TASK gives Cu2MgGeS2Te2 [Fmm2] a computed band gap of 0.93 eV.
HISS+SOC gives Mg2HgSSe2 [P3m1] a computed band gap of 1.82 eV.
HSE gives NaTlAg2Te2 [P-3m1] a computed band gap of 1.06 eV.
HSE06+D3(BJ) predicts that In2Ga4Te3SSe2 [Cm] has a computed band gap of 1.83 eV.
r²SCAN gives Mg2Sc2Ni [I4/mmm] a computed band gap of 0.00 eV.
HSE predicts that BaScSe2F [P4/mmm] has a computed band gap of 1.81 eV.
HSE gives orthorhombic SnS [Pnma] (+2% uniaxial strain along [001], other dimensions held) a computed band gap of 1.50 eV. As measured, unstrained SnS (alpha-SnS, orthorhombic Pnma) has a band gap of 1.05 eV.
HSE predicts that CaAu2Si2 [Fmmm] has a computed band gap of 0.00 eV.
r²SCAN predicts that Sr2GaSn [Amm2] has a computed band gap of 0.00 eV.
HISS predicts that Hg3ZnSTe3 [R3m] (+2.4% biaxial strain in the (11-20) plane, other dimensions held) has a computed band gap of 0.66 eV.
HSE gives Mg3ZnO4 [Cmmm] a computed band gap of 5.28 eV.
HSE03+SOC predicts that YNiAl [P-62m] has a computed band gap of 0.00 eV.
HSE gives MoTe2 [P-6m2] a computed band gap of 1.27 eV. As measured, MoTe2 (2H, P63/mmc) has a band gap of 0.88 eV (300 K, infrared measurement at ambient conditions).
GGA-PBEsol predicts that AuPdSn [P4/nmm] (on the lattice of AuInSn) has a computed band gap of 0.00 eV.
vdW-DF3-opt2 gives Sc6Sn2SiTe3 [C2/m] (at 0.5 GPa) a computed band gap of 0.00 eV.
GGA-PBEsol gives AgHI2 [I4/mcm] a computed band gap of 0.84 eV.
HSE gives Ga2CO [I-42d] a computed band gap of 2.63 eV.
HISS predicts that CdZn4Se3Te2 [R3m] has a computed band gap of 1.25 eV.
SCAN0 predicts that La3YS6 [P3m1] has a computed band gap of 3.98 eV.
r2SCAN+D3(BJ) gives Zn5OSe4 [I-4m2] a computed band gap of 1.52 eV.
HISS+SOC predicts that Al4PAs2Sb [R3m] has a computed band gap of 1.06 eV.
GGA-PBEsol gives HgPbS2 [P-4m2] (at 1 GPa) a computed band gap of 0.43 eV.
SCAN predicts that Rb2Ga2SiGe [P-6m2] (+1% biaxial strain in the (0001) plane) has a computed band gap of 0.23 eV.
PBEsol+D3 gives zincblende InP [F-43m] (+1.6% uniaxial strain along [110]) a computed band gap of 0.40 eV. When unstrained InP (sphalerite, F-43m) is measured, the band gap is 1.35 eV (at Γ).
DFT-LDA predicts that Ca2ZnNi2 [Immm] (-0.8% biaxial strain in the (100) plane) has a computed band gap of 0.00 eV.
r2SCAN+rVV10 gives TiSSe [P6_3mc] a computed band gap of 0.00 eV.
r²SCAN predicts that CdGa4P4Se [R3m] (on the lattice of CdGa4As4Se) has a computed band gap of 1.06 eV.
HSE03 gives Rh2Ni3 [Immm] (-1.5% biaxial strain in the (100) plane) a computed band gap of 0.00 eV.
DSH gives LiInTe2 [P-3m1] a computed band gap of 0.89 eV. Experimentally, LiInTe2 (chalcopyrite, I-42d) has a band gap of 1.46 eV.
B1WC gives SrBi2SnO6 [R3] a computed band gap of 3.98 eV.
revPBE0 predicts that Ge2N2O [Cmc21] has a computed band gap of 5.24 eV.
HSE06+D3 gives GeS2 [Ibam] (on the lattice of SiS2) a computed band gap of 3.23 eV. Measurements on unstrained GeS2 (amorphous) find an optical gap of 3.07 eV (298 K, Tauc gap).